DFT results

We ran DFT-HSE06 on GeBi2Te4 (R3m) and found that its calculated Eg (direct) is 0.498 eV. As measured, GeBi2Te4 (R-3m) has a band gap of 0.2 eV.
We ran DFT-PBE on a (10-10) film of ZnSe (about 14 Å thick) and found that its calculated Eg (direct) is 1.703 eV.
When a free-standing 2D crystal of ordered W0.5Mo0.5Se2 (Pmma) (1 layer thick) is calculated with HSEsol (remark: doubtful: the step to a band edge, which was taken from another method's bands, may not hold here), the calculated Eg (direct) is 2.099 eV. When bulk W0.5Mo0.5Se2 (alloy, P63/mmc) is measured, the smallest direct gap is 1.6 eV (80 K, reflectance).
We ran HSE06+D3(BJ)-ATM on the (11-20) surface of HgCdSTe (R3m) (d_slab = 6.7 Å) and found that its calculated Eg (direct) is 1.722 eV.
When the (11-20) surface of CdHfO3 (cadmium hafnium oxide) (R3c) (d_slab = 5.5 Å) is calculated with r2SCANh, the calculated Eg (direct) is 3.384 eV.
When a free-standing 2D crystal of ordered SnS0.5Se1.5 (Pm) (3L) is calculated with PBE+D3(BJ), the calculated Eg (direct) is 0.802 eV.
When the (110) surface of chalcopyrite LiGaTe2 (I-42d) (9.1 Å film) is calculated with HSEsol, the calculated Eg (direct) is 2.683 eV. Experiment gives bulk LiGaTe2 (chalcopyrite, I-42d) a band gap of 2.41 eV (single crystal, 298 K).
We ran DFT-PBEsol on ε-FeSi (P213) (remark: doubtful: the gap is so narrow that the bands may be crossed or inverted) and found that its calculated Eg (direct) is 0.150 eV. In the lab, FeSi (P213) shows a smallest direct gap of 0.08 eV (single crystal, 4.2 K, infrared reflectivity and THz spectroscopy).
When the (10-10) surface of ordered ZnS0.5Se0.5 (P63mc) (d_slab = 3.4 Å) is calculated with HSE06@PBE, the calculated Eg (direct) is 3.344 eV.
We ran DFT-HSE06 on the (110) surface of YScInN3 (yttrium scandium indium nitride) (I4mm) (d_slab = 9.4 Å) and found that its calculated Eg (direct) is 1.801 eV.
When the (11-20) surface of CdZnSe2 (R3m) (8.3 Å film) is calculated with HSE06@PBE, the calculated Eg (direct) is 2.481 eV. As measured, bulk CdZnSe2 (alloy, F-43m) has a band gap of 2.1 eV (experimental value quoted from Adachi's 2009 compilation).
When the (100) surface of RbGeCl3 (P21/m) (21.9 Å film) is calculated with PBE+D3(BJ), the calculated Eg (direct) is 3.754 eV. In the lab, bulk RbGeCl3 (P21/m) shows an optical gap of 3.9 eV (powder, UV-visible absorption edge).